Simulation summary

| Compound | Symmetry | Theory | Result | lab value |
|---|---|---|---|---|
| MnTa4S8 | P63/mmc | r2SCAN | μ<sub>0M</sub> 0.19 T; DOS spin polarization at E<sub>F</sub> 17 % | - |
| NaLiTcF<sub>6</sub> | P-31c | r2SCAN | μ<sub>0M</sub> 0.31 T | - |
| Sc<sub>4</sub>AgIn | C2/m | r2SCAN | μ<sub>0M</sub> 0.32 T; DOS spin polarization at E<sub>F</sub> -7 % | - |
| C<sub>40</sub>H<sub>28</sub>MnN<sub>2</sub>O<sub>6</sub> | P-1 | r2SCAN+rVV10 | μ<sub>0M</sub> 0.079 T | - |
| AgNb4P2S20 | C2/c | r2SCAN+rVV10 | μ<sub>0M</sub> 0.019 T; DOS spin polarization at E<sub>F</sub> -99 % | - |
| WMnPd<sub>14</sub> | P4/mmm | r2SCAN | μ<sub>0M</sub> 0.23 T; DOS spin polarization at E<sub>F</sub> -16 % | - |
| Eu<sub>5</sub>Re<sub>2</sub>O<sub>12</sub> | C2/m | r2SCAN | μ<sub>0M</sub> 1.42 T; DOS spin polarization at E<sub>F</sub> 100 % | - |
| YCo<sub>4</sub>B | P6/mmm | r2SCAN | μ<sub>0M</sub> 0.71 T; DOS spin polarization at E<sub>F</sub> -24 % | saturation moment per atom 0.45 μB (4.2 K, magnetization isotherms up to 9 T) |
| CsNpVI<sub>6</sub> | P312 | r2SCAN+U+rVV10 | μ<sub>0M</sub> 0.027 T | - |
| Ti5Fe4Cu | P4/mmm | r2SCAN | μ<sub>0M</sub> 0.032 T; DOS spin polarization at E<sub>F</sub> -2 % | - |
| C<sub>16</sub>H<sub>8</sub>Cl<sub>2</sub>N<sub>6</sub>NiO<sub>4</sub> | P-1 | r2SCAN+rVV10 | μ<sub>0M</sub> 0.063 T | - |
| BaSrScO<sub>4</sub> | I4mm | r2SCAN | μ<sub>0M</sub> 0.11 T; DOS spin polarization at E<sub>F</sub> -100 % | - |
| Sr<sub>2</sub>CaGeN | P4/mmm | r2SCAN+rVV10 | μ<sub>0M</sub> 0.011 T; DOS spin polarization at E<sub>F</sub> -3 % | - |
| Ni<sub>15</sub>AlSn<sub>4</sub> | P4/mmm | r2SCAN | μ<sub>0M</sub> 0.070 T; DOS spin polarization at E<sub>F</sub> -50 % | - |
| Ca<sub>9</sub>In<sub>4</sub> | I4/m | r2SCAN | μ<sub>0M</sub> 0.017 T; DOS spin polarization at E<sub>F</sub> 11 % | - |
| K3P2 | C2/c | r2SCAN+rVV10 | μ<sub>0M</sub> 0.079 T; DOS spin polarization at E<sub>F</sub> -94 % | - |
| Ni<sub>3</sub>Ir | Pmmn | r2SCAN | μ<sub>0M</sub> 0.86 T; DOS spin polarization at E<sub>F</sub> -64 % | - |
| RbMg(SO<sub>4</sub>)<sub>2</sub> | P-3 | r2SCAN | μ<sub>0M</sub> 0.065 T; DOS spin polarization at E<sub>F</sub> -100 % | - |
| RbAgAuBr6 | P1 | r2SCAN+rVV10 | μ<sub>0M</sub> 0.039 T | - |
| NaEuBO<sub>3</sub> | C2/m | r2SCAN | μ<sub>0M</sub> 1.13 T | - |
| Li<sub>3</sub>Mg<sub>2</sub>PdO<sub>6</sub> | C2/m | r2SCAN | μ<sub>0M</sub> 0.11 T; DOS spin polarization at E<sub>F</sub> -96 % | - |
| Sr2ZnRuO6 | C2/m | r2SCAN | μ<sub>0M</sub> 0.19 T; DOS spin polarization at E<sub>F</sub> 100 % | - |
| Fr<sub>4</sub>PtO<sub>4</sub> | I4/m | r2SCAN+rVV10 | μ<sub>0M</sub> 0.10 T; DOS spin polarization at E<sub>F</sub> -100 % | - |
| NiPtF<sub>2</sub> | R-3m | r2SCAN+U+rVV10 | μ<sub>0M</sub> 0.51 T; DOS spin polarization at E<sub>F</sub> -62 % | - |
| Ti6Ni7Zn16 | Fm-3m | r2SCAN | μ<sub>0M</sub> 0.19 T; DOS spin polarization at E<sub>F</sub> 1 % | - |
| CsRb<sub>4</sub>Zn<sub>3</sub>F<sub>12</sub> | Im-3m | r2SCAN | μ<sub>0M</sub> 0.034 T; DOS spin polarization at E<sub>F</sub> -86 % | - |
| Cs4UCl7 | No. 12 | r2SCAN+U | μ<sub>0M</sub> 0.073 T | - |
| V2Se3 | C2/c | r2SCAN | μ<sub>0M</sub> 0.46 T; DOS spin polarization at E<sub>F</sub> 100 % | - |
| FeNi6Pd2 | C2/m | r2SCAN | μ<sub>0M</sub> 0.91 T; DOS spin polarization at E<sub>F</sub> -67 % | - |
| Ni<sub>12</sub>InSn<sub>3</sub> | P4/mmm | r2SCAN | μ<sub>0M</sub> 0.085 T; DOS spin polarization at E<sub>F</sub> -67 % | - |
| Yb(NH<sub>2</sub>)<sub>2</sub> | I4<sub>1</sub>/amd | r2SCAN | μ<sub>0M</sub> 0.018 T; DOS spin polarization at E<sub>F</sub> -89 % | - |
| EuPdSbO<sub>6</sub> | P-31c | r2SCAN | μ<sub>0M</sub> 0.59 T | - |